Simulation summary

MACE-MPA-0 (machine-learned potential) gives Ag12NiIn3 (P4/mmm) (+1.2% uniaxial strain along [001]) an energy relative to the unstrained cell of 0.236 meV/atom and a uniaxial stress, positive in tension of 0.353 GPa.

r2SCAN gives tetragonal RhPt5Ni4 (P4/mmm) a volume of 13.4 Å³/atom.

HSE06 gives triclinic CuAg3Zn2Si2S8 (P1) (uniaxially strained by -2% along [010]) a calculated smallest direct gap of 2.576 eV.

HSE06 gives Ca6SnSiO2 (P4/mmm) (-2.4% biaxial strain in the (110) plane) a calculated smallest direct gap of 0.170 eV.

TM predicts that RbNaSc2S4 (P-6m2) has a hole mass (harmonic mean over directions) of 0.595 m_e.

PBEsol+DMFT gives Cu3InSe6 (Cmmm) a largest lasting moment of a d shell in the paramagnet of 0.007 μB, a largest instantaneous moment of a d shell of 0.301 μB and a mass enhancement of the quasiparticles of 1.001.

PET-OMat-S (machine-learned potential) predicts that hexagonal RhCu6Pt (P-6m2) has an elastic constant C44 of 43.03 GPa, a Poisson's ratio (Hill average) of 0.360, a longitudinal speed of sound in a polycrystal of 4.603 km/s, a transverse speed of sound in a polycrystal of 2.150 km/s and an elastic Debye temperature of 308.9 K.

r²SCAN+SOC predicts that monoclinic C10H10I2N2Pd (C2/m) (remark: doubtful: it includes the strain energy of another functional's geometry) has an energy of formation of -0.12 eV/atom.

TPSS gives Ba5Mg6 (P-6m2) (remark: doubtful: it includes the strain energy of another functional's geometry) an energy of formation of -0.04 eV/atom.

r2SCAN gives trigonal Fe3Co3Cu4 (P3m1) a net moment of 1.35 μB/atom.

r2SCAN predicts that cubic WSi (P213) has a volume of 14.4 Å³/atom.

r2SCAN predicts that monoclinic HgAsP (C2) (-3.6% strain along the [010] axis, no transverse cell relaxation) has a density of states within about 0.2 eV of the Fermi level of 0.288 states/eV per atom.

PBEsol predicts that Gd2Mn2O7 (C2/m) has a volume of 14.4 Å³/atom.

r²SCAN0 predicts that monoclinic AuBi3O6 (P2/m) has a calculated band gap of 3.29 eV.

As measured, Al (Fm-3m) has a volume of 16.41 Å³/atom (diffraction). r²SCAN+D3(BJ) gives hcp Al (P63/mmc) (remark: doubtful: the k-mesh, or the interpolation on it, may be too coarse) a volume of 15.7 Å³/atom.

r2SCAN predicts that MnHfSb2 (P-3m1) has a volume of 23.4 Å³/atom.